ordered WReS₂.₅Te₁.₅ (P3m1), (0001) plane strained biaxially by -1%
functional: SCAN+rVV10
volume: 19.6 Å³/atom

MoF₆ (molybdenum hexafluoride) (Im3̄m), at 6 GPa
functional: HSE06+D3
volume: 14.6 Å³/atom
experiment: MoF6 (Pnma) at ambient pressure: volume 14.21 Å³/atom (diffraction)

AgCo₂AlTe₄ (I4̄2m)
functional: MACE-MPA-0 (machine-learned potential)
remark: not the ground state
lowest optical phonon at the zone centre (negative if imaginary): 51.25 cm⁻¹

Mg6LaSc (P4/mmm)
functional: PET-OMAD-S (machine-learned potential)
elastic constant C44: 34.61 GPa
Poisson's ratio (Hill average): 0.275
longitudinal speed of sound in a polycrystal: 4.746 km/s
transverse speed of sound in a polycrystal: 2.645 km/s
elastic Debye temperature: 303.5 K

CoB₂ (cobalt diboride) (Pmmn)
functional: vdW-DF-cx
density of states within about 0.2 eV of the Fermi level: 0.653 states/eV per atom

Mg2CuAlTe4 (I-42m)
functional: DFT-LDA
energy of formation: -0.55 eV/atom

ordered TaW₀.₅Mo₂.₅ (I4/mmm)
functional: GGA-PBEsol
remark: without LO-TO splitting
top optical phonon: 259 cm-1

HfNb₁₁ (Immm)
functional: MACE-MPA-0 (machine-learned potential)
remark: without LO-TO splitting
top optical phonon: 190 cm-1

Cd3SbI3 (Pm-3m)
functional: WC
density of states within about 0.2 eV of the Fermi level: 0.325 states/eV per atom

AuSnSb (P4/nmm)
functional: revTPSS
remark: doubtful
density of states within about 0.4 eV of the Fermi level: 0.332 states/eV per atom

GaCoF6 (R-3)
functional: LDA+U
spin polarisation near the Fermi level: -100 %
largest spin moment on one atom: 3.211 μB

Ti₃Ru₂Cu (I4/mmm), ordering with I4/mmm symmetry, 56% of pairs unlike
functional: PET-OMAD-S (machine-learned potential)
energy relative to the P4/mmm order: 6.355 meV/atom

ordered Ba₀.₅Sr₀.₅CuSi (P6̄m2)
functional: PET-OMAD-S (machine-learned potential)
lowest optical phonon at the zone centre (negative if imaginary): 17.98 cm⁻¹

CO₂ (carbon dioxide) (Pbcn), at 1.5 GPa
functional: r²SCAN+D3(BJ)
remark: doubtful: two programs disagree under rVV10
hole mass (harmonic mean over directions): 2.609 m_e

LiNbO3-type zinc metastannate
functional: PBE0
calculated smallest direct gap: 3.853 eV
experiment: band gap 3.4 eV

Hf₃NbO₈ (P4̄m2), (001) plane strained biaxially by -1.5%
functional: MS2
energy relative to the unstrained cell: 10.20 meV/atom
mean in-plane stress, positive in tension: -9.679 GPa